Calculated properties

W2IrRh, (110) film, about 8 Å thick, with Cu for the outermost Rh | r2SCAN | DOS within ~0.2 eV of E$_F$: 0.763 states/eV per atom
SnCdAsSb (space group Cc) | PBEsol | bulk modulus K: 48 GPa
SrCaNi3 (space group P3m1), (11-20) surface, 6.0 Å film | r2SCAN | surface formation energy: 1.01 J m-2
Pb$_5$MgS$_2$Se$_4$ (space group P$\bar{1}$), neutral Se vacancy (next to 6 Pb), 36-atom host supercell, chemical potentials taken from the elemental phases | r2SCAN (remark: doubtful: it includes the strain energy of another functional's geometry) | defect formation energy: 2.24 eV
Sn$_6$Rh$_4$La (space group I$\bar{4}$2m) | mBEEF | DOS within ~0.4 eV of E$_F$: 0.410 states/eV per atom
AgMg$_2$F$_5$ (space group Cmcm), neutral F vacancy (site 1 of 3), supercell size: 48 atoms | r2SCAN | avg. 1NN radial relaxation around the defect (+ outward, − inward): 0.168 Å | maximum host-atom displacement: 0.872 Å
SnVO$_2$ (space group R$\bar{3}$m) | PBEsol+DMFT | largest screened d-shell local moment in the paramagnetic phase: 1.978 Bohr magnetons | max. d-shell μ$_{inst}$: 2.192 Bohr magnetons
xenotime HoPO$_4$(110) slab, t$_{film}$ = 7.3 Å | PBEsol | magnetization M: 0.67 μ_B/atom
NbMg$_2$As$_3$ (space group Cmc2$_1$) | r2SCAN | mean atomic volume: 23.7 Å³/atom
PdSrTe (space group P$\bar{6}$m2) | r2SCAN | lattice constant a: 4.644 Å | c-axis length: 12.84 Å
GaBPAs (space group R3m), neutral B on the As site, -1.2% biaxial strain in the (0001) plane of the ordered structure, 28-atom supercell, referenced to the pure elements | PBEsol | defect formation energy: 2.43 eV
Sc$_2$YN$_3$ (space group Pmmn) | r²SCAN+SOC (remark: doubtful: it includes the strain energy of another functional's geometry) | formation energy from the elements: -2.07 eV atom⁻¹
GaCr$_3$Mn$_2$S$_8$ (space group R$\bar{3}$m) | PBEsol | largest local spin magnetic moment μ$_{spin}$: 3.875 Bohr magnetons
VCsSe$_3$ (space group C222$_1$) | MACE-MPA-0+D3(BJ) (machine-learned potential) | mean atomic volume: 27.9 Å³/atom
1T-HfSe$_2$ (space group P$\bar{3}$m1), La on the Hf site, 1 in every 9 substituted | HSE06+D3(BJ) | calculated widest DOS gap near the Fermi level E$_F$: 1.267 eV | calculated HOMO-LUMO gap: 0.000 eV [experiment: HfSe2 (P-3m1): band gap = 1.13 eV (n-type)]
AmOCl (space group P4/nmm), (100) surface, 9.9 Å film | HSEsol | magnetization M: 2.00 μ_B/atom
AlCo$_2$Mn (space group P4/mmm), Si on the Al site, 1 in every 8 substituted | r2SCAN | energy of substitution: -0.54 eV
BiBr$_3$ (space group R$\bar{3}$) | rVV10 | formation energy from the elements: -1.02 eV atom⁻¹ [experiment: BiBr3 (P21/c): formation enthalpy = -276 kJ/mol (at 298 K)]
Sn$_4$ZnCu$_3$Sr$_2$ (space group C222), Al on the Sn site (site 1 of 3), 1 in every 12 substituted | r2SCAN | DOS within ~0.4 eV of E$_F$: 0.341 states/eV per atom
Au$_2$YbSi$_2$ (space group I4/mmm) | SG4 (remark: 4f levels left out) | calculated VBM–CBM gap: 0.00 eV
Li2S (space group Pnma), (010) surface, 7.5 Å film | r2SCAN | surface formation energy: 0.57 J m-2
SnPd$_4$YMg$_2$ (space group R$\bar{3}$m) | PBEsol | DOS within ~0.4 eV of E$_F$: 0.341 states/eV per atom
Sc$_2$SeS (space group R3m), neutral Sc vacancy (site 2 of 2), 52-atom host supercell, chemical potentials taken from the elemental phases | PBEsol | defect formation energy: 2.29 eV
Zn$_2$CuSr$_2$Sb$_3$ (space group P6$_3$/mmc), Mg on the Cu site, 1 in every 6 substituted | PBEsol | energy of substitution: 0.44 eV